Task: estimate the DFT (PBEsol) result for orthorhombic PbHgSSe (Pmm2) (at 4.5 gigapascals).
Answer: longest distance from Pb to its first shell of neighbours 2.867 Å and change in volume -9.308 %

Task: estimate the MACE-MPA-0+D3(BJ) (machine-learned potential) result for monoclinic dicalcium silicate (Ca2SiO4) (P21/c) (-1.5% [100] uniaxial strain).
Answer: energy relative to the unstrained cell 1.085 meV/atom and uniaxial stress, positive in tension -1.683 GPa

Q: What does PBE+D3(BJ) give for ZrNI (R-3m) (-1.5% biaxial strain in the (0001) plane, other dimensions held)?
A: The mean distance to the nearest neighbour is 2.450 Å, the shortest distance from N to its first shell of neighbours is 2.148 Å and the longest distance from N to its first shell of neighbours is 2.174 Å.

Q: What does DFT (PBE) give for GeSi2O6 (C2)?
A: The calculated band gap is 4.74 eV.

Q: What does DFT (PBE) give for rhombohedral Zr2Si3C5 (R3m)?
A: The formation energy is -0.03 eV/atom.

Task: estimate the DFT (r2SCAN) result for cubic CdZnIn4O8 (F-43m) (-0.75% [001] uniaxial strain).
Answer: energy relative to the unstrained cell 0.298 meV/atom and uniaxial stress, positive in tension -0.796 GPa

Q: What does r2SCAN+D3(BJ)-ATM give for tetragonal GeSi5N8 (I-4) (+1.5% isotropic strain within the (100) plane) (remark: doubtful)?
A: The hole mass (harmonic mean over directions) is 1.373 m_e.

Q: What does DFT (PBEsol) give for tetragonal CoNiSi4 (P4/mmm) (-2% isotropic strain within the (001) plane)?
A: The lowest optical phonon at the zone centre (negative if imaginary) is 197.3 cm⁻¹.

In experiments on unstrained SnO2 (P42/mnm), the electronic permittivity is 4.05 (average over crystal directions). In experiments on unstrained SnO2 (cassiterite, P42/mnm), the size of the birefringence is 0.1 (single crystal, natural gem). In experiments on unstrained SnO2 (tetragonal, P42/mnm), the refractive index is 1.997 (293 K).
Q: What does DFT (PBE) give for SnO2 (I41/amd) (on the lattice of TiO2)?
A: The mean electronic relative permittivity is 3.601, the long-wavelength refractive index (mean over directions) is 1.898 and the birefringence (extraordinary less ordinary index) is 0.026.

Task: estimate the DFT (PBE) result for monoclinic HfGeSi2O8 (P2/m) (remark: doubtful).
Answer: mean distance from the Hf site to its 6 nearest neighbours 2.054 Å

Task: estimate the DFT (PBEsol) result for tetragonal Ba2CaWS6 (I4/m).
Answer: lattice constant a 6.888 Å, lattice constant c 10.26 Å, density 4.716 g/cm³, mean distance to the nearest neighbour 2.555 Å, shortest distance from Ba to its first shell of neighbours 3.146 Å and longest distance from Ba to its first shell of neighbours 3.448 Å

Q: What does DFT (PBEsol) give for orthorhombic Pb2ZrRuO6 (Amm2)?
A: The density is 8.757 g/cm³, the mean distance to the nearest neighbour is 2.082 Å, the lattice constant a is 8.129 Å, the lattice constant b is 5.707 Å, the lattice constant c is 5.744 Å and the mean distance from the Ru site to its 6 nearest neighbours is 2.010 Å.

Q: What does DFT (PBE) give for cubic BaSrF4 (Fd-3m)?
A: The volume is 18.6 Å³/atom.

Q: What does DFT (PBEsol) give for tetragonal perovskite barium titanate (fixed PbTiO3 cell)?
A: The mean distance to the nearest neighbour is 2.058 Å and the mean distance from the Ba site to its 8 nearest neighbours is 2.757 Å.

Task: estimate the DFT (PBE) result for BeCu2 (Fd-3m).
Answer: density of states within about 0.2 eV of the Fermi level 0.490 states/eV per atom

Task: estimate the PET-OMat-S (machine-learned potential) result for rhombohedral PbSiCSn (R3m) (remark: doubtful: it includes the strain energy of another functional's geometry).
Answer: formation energy 0.48 eV/atom

Q: What does DFT (LDA) give for orthorhombic HfZr3O8 (C222) (-1.5% isotropic strain within the (100) plane)?
A: The mean electron effective mass is 0.58 m_e.

Experiment gives AgBr (Fm-3m) a volume of 24.07 Å³/atom (diffraction).
Q: What does PET-OMAD-S (machine-learned potential) give for orthorhombic silver bromide (AgBr) (Cmcm)?
A: The volume is 21.9 Å³/atom.

Task: estimate the LAK result for tetragonal La2AgPbSb4 (P-4m2).
Answer: volume 31.3 Å³/atom

Task: estimate the DFT (PBE) result for CsCl-type PdBe.
Answer: density of states within about 0.2 eV of the Fermi level 0.422 states/eV per atom and mean Fermi velocity 5.981 10⁵ m/s

Q: What does DFT (PBE) give for a sheet of ScSbSeSTe (+1% biaxial strain in its plane) (remark: doubtful)?
A: The electron affinity is 4.71 eV.

Q: What does MACE-MPA-0 (machine-learned potential) give for In4PAs3 (R3m)?
A: The volume is 28.9 Å³/atom.

Q: What does Vashishta (force field) give for low cristobalite (silica) (+2% [110] uniaxial strain, lateral dimensions fixed)?
A: The energy relative to the unstrained cell is 0.961 meV/atom and the uniaxial stress, positive in tension is 1.127 GPa.

Task: estimate the r2SCAN+rVV10 result for monoclinic InSbSeTe2 (Cm) (remark: doubtful: it includes the strain energy of another functional's geometry).
Answer: formation energy -0.29 eV/atom